| formula | space group | experiment | theory | remark | result |
|---|---|---|---|---|---|
| SnBeS2 | P-6m2 | - | rVV10 | - | crystallographic density D$_{x}$ 3.229 g cm⁻³; mean distance to the closest neighbouring atom 2.320 Å; length of lattice vector a 3.568 Å; c 17.90 Å; mean distance d$_{avg}$ of the 3 nearest atoms from the Sn site 2.580 Å |
| hexagonal NbP | P$\bar{6}$m2 | NbP (tetragonal, I41md): density 6.5 g/cm³ (298 K) | GGA-PBEsol | - | crystallographic density D$_{x}$ 6.608 g cm⁻³; mean distance to the closest neighbouring atom 2.523 Å; length of lattice vector a 3.291 Å; c 3.319 Å; d$_{min}$(Nb–any atom) 2.523 Å |
| monoclinic NbHfSe$_{2}$Te$_{2}$ | P2/m | - | rev-vdW-DF2 | - | crystallographic density D$_{x}$ 7.404 g cm⁻³; mean distance to the closest neighbouring atom 2.699 Å; length of lattice vector a 6.361 Å; lattice parameter b 3.673 Å; c 6.576 Å; lattice angle β of the conventional cell 92.31 ° |
| monoclinic Fe$_{3}$Pt$_{2}$Pd$_{3}$Mn$_{4}$ | P2/m | - | GGA-PBEsol | not the ground state | crystallographic density D$_{x}$ 11.26 g cm⁻³; mean distance to the closest neighbouring atom 2.635 Å; length of lattice vector a 5.336 Å; lattice parameter b 3.731 Å; c 8.534 Å; lattice angle β of the conventional cell 107.8 ° |
| monoclinic YLaSi$_{2}$O$_{7}$ | C2 | - | GGA-PBE | - | crystallographic density D$_{x}$ 4.256 g cm⁻³; mean distance to the closest neighbouring atom 1.768 Å; length of lattice vector a 7.123 Å; lattice parameter b 9.241 Å; c 4.784 Å; lattice angle β of the conventional cell 101.1 ° |
| rhombohedral ZnHfO$_{3}$ | R3c | - | GGA-PBE | - | crystallographic density D$_{x}$ 8.176 g cm⁻³; mean distance to the closest neighbouring atom 2.018 Å; length of lattice vector a 5.329 Å; c 14.46 Å; mean distance d$_{avg}$ of the 6 nearest atoms from the Hf site 2.098 Å |
| cubic NbO$_{2}$ | Fm$\bar{3}$m | NbO2 (I41/a): density 5.9 g/cm³ (X-ray) | GGA-PBEsol | - | crystallographic density D$_{x}$ 6.866 g cm⁻³; mean distance to the closest neighbouring atom 2.141 Å; length of lattice vector a 4.944 Å; d$_{min}$(Nb–any atom) 2.141 Å |
| tetragonal LaBi$_{2}$O$_{4}$Br | P4/mmm | - | GGA-PBE | - | crystallographic density D$_{x}$ 7.626 g cm⁻³; mean distance to the closest neighbouring atom 2.466 Å; length of lattice vector a 4.008 Å; c 9.498 Å; mean distance d$_{avg}$ of the 8 nearest atoms from the La site 2.510 Å |
| trigonal Ni$_{4}$Cu$_{3}$Sn$_{7}$ | P3m1 | - | GGA-PBEsol | - | crystallographic density D$_{x}$ 7.664 g cm⁻³; mean distance to the closest neighbouring atom 2.659 Å; length of lattice vector a 3.566 Å; c 24.72 Å; average first-shell bond length around the Sn site 3.215 Å |
| tetragonal NaAlZr$_{2}$O$_{6}$ | P4/mmm | - | GGA-PBEsol | - | crystallographic density D$_{x}$ 4.137 g cm⁻³; mean distance to the closest neighbouring atom 2.161 Å; length of lattice vector a 4.028 Å; c 8.125 Å; mean distance d$_{avg}$ of the 12 nearest atoms from the Al site 2.653 Å |
| rocksalt ZrO | Fm$\bar{3}$m | a = 4.62 Å (diffraction) | GGA-PBEsol | - | crystallographic density D$_{x}$ 7.674 g cm⁻³; mean distance to the closest neighbouring atom 2.264 Å; length of lattice vector a 4.527 Å; mean distance d$_{avg}$ of the 6 nearest atoms from the O site 2.264 Å |
| orthorhombic LaTaO$_{4}$ | Cmc2$_{1}$ | a = 3.946, b = 14.706, c = 5.664 Å (diffraction, on the paper's own axes) | GGA-PBEsol | - | crystallographic density D$_{x}$ 7.865 g cm⁻³; mean distance to the closest neighbouring atom 2.021 Å; length of lattice vector a 3.945 Å; lattice parameter b 14.68 Å; c 5.600 Å; mean distance d$_{avg}$ of the 7 nearest atoms from the La site 2.513 Å |
| monoclinic HfSiO$_{4}$ | P2$_{1}$/c | HfSiO4 (tetragonal, I41/amd): density 7 g/cm³ (298 K) | GGA-PBEsol | - | crystallographic density D$_{x}$ 7.552 g cm⁻³; mean distance to the closest neighbouring atom 1.826 Å; length of lattice vector a 5.304 Å; lattice parameter b 4.545 Å; c 5.278 Å; lattice angle β of the conventional cell 110.7 ° |
| trigonal Ga$_{3}$P$_{2}$Sb | P3m1 | - | GGA-PBEsol | - | crystallographic density D$_{x}$ 4.780 g cm⁻³; mean distance to the closest neighbouring atom 2.396 Å; length of lattice vector a 4.001 Å; c 9.846 Å; mean distance d$_{avg}$ of the 4 nearest atoms from the Ga site 2.457 Å |
| rhombohedral In$_{2}$Ga$_{2}$N$_{3}$As | R3m | - | r2SCAN meta-GGA | - | crystallographic density D$_{x}$ 6.160 g cm⁻³; mean distance to the closest neighbouring atom 2.084 Å; length of lattice vector a 3.238 Å; c 43.30 Å; mean distance d$_{avg}$ of the 4 nearest atoms from the N site 2.034 Å |
| TiO2 | P6222 | TiO2 (rutile, P42/mnm): density 4.2 g/cm³ (293 K) | GGA-PBE | - | crystallographic density D$_{x}$ 2.192 g cm⁻³; mean distance to the closest neighbouring atom 1.822 Å; length of lattice vector a 5.756 Å; c 6.324 Å; mean distance d$_{avg}$ of the 4 nearest atoms from the Ti site 1.822 Å |
| wurtzite InP | - | InP (F-43m): density 4.81 g/cm³; InP (P63mc): a = 4.142, c = 6.801 Å (nanostructure, X-ray diffraction) | GGA-PBE | - | crystallographic density D$_{x}$ 4.589 g cm⁻³; mean distance to the closest neighbouring atom 2.576 Å; length of lattice vector a 4.203 Å; c 6.896 Å; mean distance d$_{avg}$ of the 4 nearest atoms from the In site 2.578 Å |
| trigonal SrCd$_{2}$As$_{2}$ | P$\bar{3}$m1 | a = 4.46, c = 7.42 Å | GGA-PBE | - | crystallographic density D$_{x}$ 5.808 g cm⁻³; mean distance to the closest neighbouring atom 2.843 Å; length of lattice vector a 4.516 Å; c 7.484 Å; mean distance d$_{avg}$ of the 7 nearest atoms from the As site 2.963 Å |
| tetragonal BaCdSb$_{2}$ | I4/mmm | density 6.56 g/cm³ (SrZnBi2 type, single crystal, X-ray density, X-ray diffraction), a = 4.558, c = 24.16 Å (SrZnBi2 type, single crystal, X-ray diffraction) | GGA-PBE | - | crystallographic density D$_{x}$ 6.260 g cm⁻³; mean distance to the closest neighbouring atom 3.198 Å; length of lattice vector a 4.604 Å; mean distance d$_{avg}$ of the 4 nearest atoms from the Cd site 2.970 Å |
| tetragonal InAlN$_{2}$ | P4/mmm | - | GGA-PBEsol | - | crystallographic density D$_{x}$ 6.574 g cm⁻³; mean distance to the closest neighbouring atom 2.205 Å; length of lattice vector a 3.119 Å; c 4.410 Å; mean distance d$_{avg}$ of the 6 nearest atoms from the Al site 2.205 Å |
| Au2PbHfO4 | P-3m1 | - | GGA-PBEsol | - | crystallographic density D$_{x}$ 10.83 g cm⁻³; mean distance to the closest neighbouring atom 2.055 Å; length of lattice vector a 3.512 Å; c 12.11 Å; mean distance d$_{avg}$ of the 2 nearest atoms from the Au site 1.995 Å |
| monoclinic SnZrS$_{2}$Se$_{2}$ | P2/m | - | PBE+D3(BJ) | - | crystallographic density D$_{x}$ 5.055 g cm⁻³; mean distance to the closest neighbouring atom 2.622 Å; length of lattice vector a 5.909 Å; lattice parameter b 3.701 Å; c 6.493 Å; lattice angle β of the conventional cell 91.84 ° |
| monoclinic C$_{2}$Ge$_{5}$Si$_{5}$ | Pm | - | GGA-PBEsol | - | crystallographic density D$_{x}$ 4.162 g cm⁻³; mean distance to the closest neighbouring atom 2.171 Å; length of lattice vector a 6.327 Å; lattice parameter b 3.625 Å; c 9.177 Å; lattice angle β of the conventional cell 90.07 ° |
| orthorhombic TaWN$_{2}$ | Pmm2 | - | GGA-PBEsol | - | crystallographic density D$_{x}$ 15.74 g cm⁻³; mean distance to the closest neighbouring atom 2.197 Å; length of lattice vector a 2.866 Å; lattice parameter b 2.891 Å; c 5.003 Å; mean distance d$_{avg}$ of the 6 nearest atoms from the Ta site 2.203 Å |